Simulation summary

orthorhombic CoGa2 (space group No. 70), (3 1 1) face | PET-MAD, on structures that it relaxed and DFT didn't (remark: on (311), with the saddle 0.31 eV below the gas) | activation energy for dissociative chemisorption of H2(g) (ML potential energies and geometries) 0.00 eV
triclinic Ti4Sb7Se17 (space group No. 2) | r2SCAN+D4 | calculated bandgap 0.00 eV
tetragonal Ca3Ni2Ge2Se3 (space group No. 139), (0 0 1) face, spin polarization neglected | r2SCAN+rVV10 | surface energy 0.32 J m⁻²
phenakite-type LiGaGeO4, H interstitial | the study of a defect in HSE06 (with r2SCAN's lattice and size correction) | H⁺ interstitial formation energy at the valence band edge with respect to gas-phase H2 (HSE06 hybrid functional) -2.48 eV
Nb2CSe2 (space group P-3m1) | r2SCAN+rVV10 | ρ 6.80 g/cm³ | E_coh 6.26 eV atom⁻¹ | D(E_F) 0.194 per eV per atom
rhombohedral KYTe2 (space group No. 166) | DFT-HSE06 | calculated min. direct gap 3.02 eV
cubic Sr4Al6O13 (space group No. 217) | r2SCAN+rVV10 | V/N 16.1 Å³/atom
tetragonal Rb2CaSnO4 (space group No. 82), (1 0 0) face | RPBE (remark: relaxed again to a volume 9% larger than its try's) | RPBE ΔE_ads(*H) -0.15 eV
Hf6TlB8Bi3 (space group P-6m2) | r2SCAN+rVV10 | E_f -0.71 eV atom⁻¹
orthorhombic InPO4 (space group No. 74) | r2SCAN+rVV10 | ρ 4.18 g/cm³ | energy above the convex hull of competing phases 61 meV/atom | E_coh 5.15 eV atom⁻¹ [observed: InPO4 (Cmcm): density = 4.9 g/cm³]
tetragonal NaSr2BiTe (space group No. 129) | r2SCAN+rVV10 | V/N 34.9 Å³/atom
tetragonal NaTaO3 (space group No. 127), (1 0 0) face | r2SCAN+rVV10 (remark: about 0.3 eV less on a face of like energy; a learned potential puts a cut that couldn't be used 0.14 J/m² lower) | CBM depth below vacuum (semi-local functional) 4.17 eV | semilocal ionization energy 7.01 eV
La4Si2PO8Cl (space group P21/m), gap: HSE06 | the Bethe-Salpeter equation (on r2SCAN's bands) | lowest singlet exciton binding energy from the Bethe–Salpeter equation 0.674 eV | splitting between the lowest singlet and the first non-dark singlet 0.000 meV | ΔE_ST 102.9 meV
monoclinic Rb4AsBr3 (space group No. 4) | DFT-HSE06 | calculated bandgap 1.34 eV
orthorhombic Pr2NiSn6 (space group No. 65), (1 5 1) face, spin polarization neglected | DFT-r2SCAN | surface energy 0.85 J m⁻²
monoclinic LiSr2Mg2ScN4 (space group No. 14) | DFT-r2SCAN | ρ 3.78 g/cm³ | energy above the convex hull of competing phases 37 meV/atom | E_coh 4.20 eV atom⁻¹
trigonal Hf3TeSe5 (space group No. 157) | r2SCAN+rVV10 | ρ 7.38 g/cm³ | energy above the convex hull of competing phases 7 meV/atom | E_coh 5.45 eV atom⁻¹
orthorhombic Co2Ge (space group No. 62), (1 0 0) face | DFT-r2SCAN | E_vac − E_F 4.55 eV
cubic Ba2MgCrO6 (space group No. 225) | r2SCAN+U | bulk modulus B_0 137 GPa
tetragonal TaTe2 (space group No. 139) | DFT-HSE06 | calculated bandgap 0.00 eV [observed: TaTe2 (C2/m): band gap = 0 eV (metallic, no gap)]
Ac2MgTiS6 (space group P21/c) | r2SCAN+rVV10 | bulk modulus B_0 77 GPa
tetragonal Ta2NbHg (space group No. 129) | DFT-r2SCAN | bulk modulus B_0 147 GPa
rhombohedral Y2(SO4)3 (space group No. 167) | DFT-r2SCAN | V/N 17.1 Å³/atom [observed: Y2(SO4)3 (Pbcn): volume = 15.91 Å³/atom (diffraction)]
tetragonal La5Al4Br4 (space group No. 140) | r2SCAN+rVV10 | ρ 5.39 g/cm³ | energy above the convex hull of competing phases -1 meV/atom | E_coh 4.51 eV atom⁻¹ | D(E_F) 0.48 per eV per atom
rhombohedral Ba3Sc4O9 (space group No. 148) | DFT-HSE06 | E_f -3.35 eV atom⁻¹
LiAlGe2Se4 (space group P21/c) | r2SCAN+D4 | magnetization M 0.00 μB/atom
NaSr4YAlCm(BO3)6 (space group P1) | DFT-r2SCAN | E_f -3.08 eV atom⁻¹
V3Ni10Si (space group C2/m) | r2SCANh (remark: the magnetic order is undecided) | largest site-resolved magnetic moment 1.06 μ_B | saturation magnetisation μ_0M_s 0.08 T
tetragonal CdAs2 (space group No. 98), (4 1 1) face | r2SCAN+rVV10 | surface energy 0.70 J m⁻²
HfTa7V7WO40 (space group Cm) | r2SCANh | calculated bandgap 3.46 eV
tetragonal Ac2GaAlO6 (space group No. 123) | DFT-r2SCAN | E_f -3.28 eV atom⁻¹
trigonal Sr9O8S (space group No. 164) | DFT-r2SCAN | E_f -2.87 eV atom⁻¹